First-principles data

Q: What does HSE give for orthorhombic lanthanum scandate (#62)?
A: The calculated minimum direct band gap is 5.86 eV.
In experiments on it, the band gap is 6.0 eV (onset of optical conductivity).

Q: What does r²SCAN give for TaNb3 (Fm-3m)?
A: The bulk modulus K is 182 GPa.

Q: What does r²SCAN give for In3AsS3 (#160)?
A: The calculated electronic band gap is 1.31 eV.

Task: estimate the r²SCAN result for Ga8Cu4Yb (#139).
Answer: shear modulus 39 GPa and Young's modulus 103 GPa

Q: What does r2SCAN+rVV10 give for Y2Sc2O (P4/mmm)?
A: The density ρ is 4.36 g/cm3, the decomposition energy (negative if stable) is 74 meV atom⁻¹, the atomisation energy per atom is 5.23 eV atom⁻¹ and the DOS at E_F is 1.02 per eV per atom.

Task: estimate the r²SCAN result for the (100) surface of Ba2TiSi2O8 (P4bm).
Answer: VBM depth below vacuum 5.90 eV

Task: estimate the r2SCAN+rVV10 result for U(C2O4)2·2H2O (C2/c).
Answer: density ρ 3.71 g/cm3, decomposition energy (negative if stable) 60 meV atom⁻¹ and atomisation energy per atom 5.46 eV atom⁻¹

Q: What does HSE give for ordered Sc0.25Al0.75N (#38)?
A: The calculated minimum direct band gap is 4.38 eV, the density ρ is 3.32 g/cm3 and the decomposition energy (negative if stable) is 203 meV atom⁻¹.

Q: What does the study of adsorption in BEEF-vdW (on RPBE's structures) give for the (1 0 1) ZnFe surface (#123)?
A: The BEEF-vdW ensemble standard deviation of the COOH adsorption energy is 0.19 eV, the BEEF-vdW ensemble standard deviation of E_ads(COOH) − E_ads(HCOO) is 0.19 eV and the BEEF-vdW ensemble standard deviation of the HCOO adsorption energy is 0.26 eV.

Task: estimate the rev-vdW-DF2 result for GaAsSe3 (#36).
Answer: enthalpy of formation -0.31 eV atom⁻¹

Q: What does HSE give for wolframite-type InVO4 (P2/c)?
A: The minimum direct CB1–CB2 splitting near the CBM (HSE06, up to 5 eV) is 0.55 eV.

Task: estimate the r²SCAN result for cobalt (#225).
Answer: bulk modulus K 212 GPa
Measurements on it find a bulk modulus of 187 GPa (fcc).

Task: estimate the r2SCAN+rVV10 result for the (1 0 0) SnRbS4 surface (#14).
Answer: surface energy 0.42 J/m^2

Task: estimate the r2SCAN+rVV10 result for CaCl2-type platinum(IV) oxide.
Answer: bulk modulus K 244 GPa
In experiments on PtO2 (Pa-3), the bulk modulus is 314 GPa.

Task: estimate the r²SCAN result for ordered AgInSe1.5S0.5 (#5).
Answer: electronic part of the relative permittivity at the r²SCAN level 7.71

Q: What does r²SCAN give for the (100) surface of MoRh2 (Pnma)?
A: The surface energy is 2.78 J/m^2.